Computed values

According to PBEsol, Ge₂Ga₂Te₅ in P3̄m1 (ε_biax = +1.5% in the (0001) plane) (remark: doubtful) has a density of states within about 0.2 eV of the Fermi level of 0.376 states/eV per atom.
According to PBE+D3(BJ), wurtzite cadmium selenide has a shear modulus (Hill average) of 13.63 GPa, a Young's modulus (Hill average) of 37.53 GPa, an elastic constant C11 of 69.43 GPa, an elastic constant C12 of 43.98 GPa and an elastic constant C13 of 36.90 GPa. Measurements on it find a shear modulus of 15.3 GPa, a Young's modulus of 50 GPa, a C11 of 74 GPa (hexagonal, class 6mm), a C12 of 46.09 GPa (single crystal, 298 K) and a C13 of 39.3 GPa (at room temperature, on a single crystal).
At the HSE06+D3(BJ) level, copper(I) bromide in F4̄3m (cell parameters taken from CuCl) shows a calculated band gap of 2.34 eV. In the lab, unstrained CuBr (sphalerite, F-43m) shows a band gap of 2.96 eV (298 K).
According to PBEsol, GeSi3O8 in Cmmm (+1.5% biaxial strain in the (001) plane) (remark: doubtful) has an energy relative to the unstrained cell of 4.707 meV/atom.